Calculated properties

r2SCAN meta-GGA gives Li3SbS3 [R-3] (-1% biaxial strain in the (0001) plane) a lattice constant a of 7.039 Å, a lattice constant c of 20.18 Å, a density of 2.748 g/cm³, a mean distance to the nearest neighbour of 2.454 Å, a shortest distance from S to its first shell of neighbours of 2.445 Å and a longest distance from S to its first shell of neighbours of 2.506 Å.
r2SCAN meta-GGA predicts that Ti2Ta2Nb2C3 [C2/m] (-0.75% uniaxial strain along [100]) has a lattice constant a of 10.85 Å, a lattice constant b of 3.135 Å, a lattice constant c of 7.538 Å, a density of 9.165 g/cm³, a mean distance to the nearest neighbour of 2.144 Å and a shortest distance from C to its first shell of neighbours of 2.133 Å.
HSE06+D3 gives C2H6Zn [P21/c] (at 4 GPa) a lattice constant a of 3.592 Å, a lattice constant b of 6.459 Å, a lattice constant c of 6.827 Å, a density of 2.276 g/cm³, a mean distance to the nearest neighbour of 1.183 Å and a shortest distance from C to its first shell of neighbours of 1.088 Å. Measurements on C2H6Zn (P21/c) find a = 7.457 Å (single crystal, 150 K, single-crystal X-ray diffraction, on the paper's own axes).
GGA-PBEsol gives MgScPdNi [F-43m] a lattice constant a of 6.292 Å, a density of 6.250 g/cm³ and a mean distance to the nearest neighbour of 2.725 Å.
GGA-PBEsol gives TiRbBr3 [P63/mmc] (-0.8% biaxial strain in the (11-20) plane) a lattice constant a of 7.529 Å, a lattice constant c of 5.730 Å, a density of 4.374 g/cm³, a mean distance to the nearest neighbour of 2.817 Å, a shortest distance from Rb to its first shell of neighbours of 3.575 Å and a longest distance from Rb to its first shell of neighbours of 3.805 Å. When unstrained TiRbBr3 (P63/mmc) is measured, a = 7.527, c = 6.316 Å (experimental cell quoted from ICSD 154257).
r2SCAN meta-GGA gives NiCo3V2Si6 [R3m] a lattice constant a of 3.781 Å, a lattice constant c of 37.72 Å, a density of 5.395 g/cm³ and a mean distance to the nearest neighbour of 2.300 Å.
HSE06 hybrid DFT predicts that ZrPbO3 [Amm2] (-1.5% uniaxial strain along [001]) has a lattice constant a of 4.141 Å, a lattice constant b of 5.902 Å, a lattice constant c of 5.924 Å, a density of 7.947 g/cm³, a mean distance to the nearest neighbour of 2.091 Å and a shortest distance from Zr to its first shell of neighbours of 2.012 Å. When ZrPbO3 (Amm2) is measured, a = 4.134, b = 5.89, c = 5.897 Å (diffraction, on the paper's own axes). When unstrained ZrPbO3 (Pbam) is measured, the density is 8.3 g/cm³.
GGA-PBEsol gives PdCu3Co12 [P-6m2] a lattice constant a of 4.960 Å, a lattice constant c of 8.124 Å, a density of 9.635 g/cm³ and a mean distance to the nearest neighbour of 2.426 Å.
HSE06 hybrid DFT gives Cd2MgTe3 [Cc] (-0.5% uniaxial strain along [010]) a lattice constant a of 8.010 Å, a lattice constant b of 13.78 Å, a lattice constant c of 8.016 Å, a density of 5.040 g/cm³, a mean distance to the nearest neighbour of 2.808 Å and a shortest distance from Cd to its first shell of neighbours of 2.839 Å.
r2SCAN meta-GGA predicts that CuAu3 [Pmmn] has a lattice constant a of 4.692 Å, a lattice constant b of 5.593 Å, a lattice constant c of 4.932 Å, a density of 16.79 g/cm³, a mean distance to the nearest neighbour of 2.786 Å and a shortest distance from Au to another atom of 2.780 Å.
r2SCAN meta-GGA gives CoCaOS [Cmc21] a lattice constant a of 3.745 Å, a lattice constant b of 6.499 Å, a lattice constant c of 10.96 Å, a density of 3.663 g/cm³ and a mean distance to the nearest neighbour of 2.074 Å.
GGA-PBEsol gives MnPd5As [P4/mmm] (-2% biaxial strain in the (001) plane) (remark: not the ground state) a lattice constant a of 3.854 Å, a lattice constant c of 7.029 Å, a density of 10.53 g/cm³, a mean distance to the nearest neighbour of 2.544 Å, a shortest distance from Pd to its first shell of neighbours of 2.471 Å and a longest distance from Pd to its first shell of neighbours of 3.093 Å.